{"compound": "zincblende cadmium(II) oxide", "method": "PET-OMat-S (machine-learned potential)", "remark": "without LO-TO splitting", "top zone-centre optical mode [cm^-1]": 315, "observed": "CdO (rocksalt, Fm-3m): highest zone-centre phonon 262 cm⁻¹ (infrared measurements)"}